Crystal & Space group & Case & Theory & Remark & Result & experiment \\
\hline
Ba₂HfZrF₁₂ & #21 & (100)-plane biaxial strain: +1.5% & DFT (PBEsol) & - & energy relative to the unstrained structure 2.835 meV per atom; avg. in-plane stress (+ = tension) 2.584 GPa & - \\
Hf₂O & #164 & - & mBEEF & - & mean density of states in a window of roughly ±0.2 eV centred on EF 0.209 states/eV per atom; mean carrier speed at the Fermi energy 7.060 10⁵ m/s & - \\
rutile MgF2 & P42/mnm & +3% biaxial strain in the (110) plane & DD-r2SCANH & - & theoretical band gap Eg 13.29 eV & unstrained MgF2 (P42/mnm): band gap 12.4 eV (reflectance) \\
InB2P2Sb & P3m1 & on the lattice of GaB2P2Sb & vdW-DF3-opt1 & - & mean density of states in a window of roughly ±0.2 eV centred on EF 0.164 states/eV per atom & - \\
In₃Al₅N₇P & #156 & - & DFT (r2SCAN) & - & mean atomic volume 13.1 A^3/atom & - \\
Sr₂AlNbO₆ & #225 & uniaxial strain ∥ [111]: +1.2% & DD-RSH-CAM & - & theoretical Eg^dir 5.893 eV & - \\
Sn₃Mg₂Se₂Te₃ & #71 & (001)-plane biaxial strain: +1.5% & DFT-LDA & - & theoretical Eg^dir 0.543 eV & - \\
La6ZrNbBi10 & P-31m & - & DFT (PBEsol) & - & formation energy per atom -0.82 eV per atom & - \\
C3HClO3 & P21/c & - & rVV10 & - & theoretical band gap Eg 4.29 eV & - \\
Zr3Ga3Al2 & Pmmm & +0.75% biaxial strain in the (100) plane & DFT (PBEsol) & - & mean atomic volume 17.9 A^3/atom & - \\
GaAl₄N₂Sb₃ & #160 & - & DFT (r2SCAN) & - & calculated density 4.448 g/cc; average nearest-neighbor distance ⟨dNN⟩ 2.245 Å; cell parameter a 3.887 Å; length of lattice vector c 48.86 Å; avg. NN distance at the Sb site (4 neighbors) 2.582 Å & - \\
FeTeCl₇ & #1 & - & r2SCAN+D3(BJ) & doubtful & electron band mass 7.47 m₀ & - \\
Ca₂CoCuN₂ & #47 & - & DFT (PBEsol) & - & total magnetic moment per atom 0.00 Bohr magnetons per atom & - \\
Sr₂TeSe₂ & #139 & - & RPA@r2SCAN & - & formation energy per atom -1.74 eV per atom & - \\
MgHg2S3 & Cc & - & DFT (r2SCAN) & - & mean atomic volume 24.9 A^3/atom & - \\
ScTaCoSi₂ & #12 & - & PET-OMat-S (machine-learned potential) & - & formation energy per atom -0.71 eV per atom & - \\